Calculated properties

formula; symmetry; case; expt.; theory; remark; result
CuAu-ordered InGaP2; -; keeping the InAlP2 lattice; InGaP2 (alloy, F-43m): electron mass 0.092 m_e (film, optically detected cyclotron resonance); revTPSS; -; CBM effective mass 0.09 m_0
MgTi2CrO6; No. 1; -; -; PBE+U; -; "a-axis lattice constant 5.090 Å; lattice parameter b 5.137 Å; c-axis length 5.503 Å"
B-ditantalum pentoxide; No. 15; +1.2% equibiaxial strain in (001); -; r2SCAN; -; "d_max from Ta to its first coordination shell 2.157 Å; out-of-plane strain normal to (001) -0.929 %"
CoF3 (cobaltic fluoride); No. 167; -; volume 12.09 Å³/atom (diffraction); PBE; doubtful; average volume per atom 11.9 Å³/atom